Computed values

r²SCAN+U run on ordered Zr₀.₅Ti₀.₅F₃ [Fm-3m] finished: volume = 18 Å³ per atom; vs experimental value: volume 17.29 Å³/atom (diffraction)
DFT (r2SCAN) run on Sr₃Tm₂Si₅ [P2₁/m] finished: formation energy = -0.6 eV per atom
r²SCAN+rVV10 run on DyAl2PBr6 [P2/c] finished: density = 3.40 g/cm³, energy above competing phases = 100 meV/atom
r²SCAN+rVV10 run on (02-21)-oriented ScHfMnCo₃ surface [R3m] finished: surface energy = 2.5 J/m²